Calculated properties

[DFT-r2SCAN] potassium niobium oxide (KNb2O5) (C2/m): calculated band gap = 0.00 eV
[DD-r²SCANH with spin-orbit coupling] AgIn5Hf2(BO3)8 (P-1): calculated band gap = 4.48 eV
[DFT-r2SCAN] calcium ruthenium germanide (CaRuGe) (P4/nmm): calculated band gap = 0.00 eV
[DFT-r2SCAN] Ruddlesden-Popper Ba2SnO4 (I4/mmm): calculated band gap = 3.42 eV
[DFT-HSE06] cadmium palladium selenide (Cd20PdSe21) (C2/m): calculated band gap = 0.54 eV
[r²SCAN+rVV10] Ti3N4 (Pm-3m): calculated band gap = 0.00 eV; vs experimental value: Ti3N4 (phase not stated): optical gap 0.93 eV
[r²SCAN+rVV10] Pd2(SeO3)(TeO3) (Pm): calculated band gap = 1.07 eV
[DFT-r2SCAN] Ce3CdAlS7 (P63): calculated band gap = 0.86 eV
[DFT-r2SCAN] Co3AlSi3 (Ia-3d): calculated band gap = 0.00 eV
[DFT-r2SCAN] lead scandium hafnium oxide (Pb2Sc4HfO12) (P1): calculated band gap = 2.39 eV
[r²SCAN+rVV10] CuCrP2Se6 (C2): calculated band gap = 0.63 eV
[DFT-HSE06] YOF (P21/c): calculated band gap = 6.66 eV; vs experimental value: YOF (R-3m): band gap 7.2 eV (powder)
[DFT-r2SCAN] calcium copper tantalum oxide (Ca2Cu3TaO6) (C2/m): calculated band gap = 2.16 eV
[DFT-HSE06] rubidium silver rhodium iodide (Rb5AgRh4I18) (P3m1): calculated band gap = 0.61 eV
[DD-r²SCANH with spin-orbit coupling] lithium thallium oxide (Li5TlO4) (P42/nmc): calculated band gap = 4.47 eV
[DFT-r2SCAN] In18MoN20 (Pmn21): calculated band gap = 0.38 eV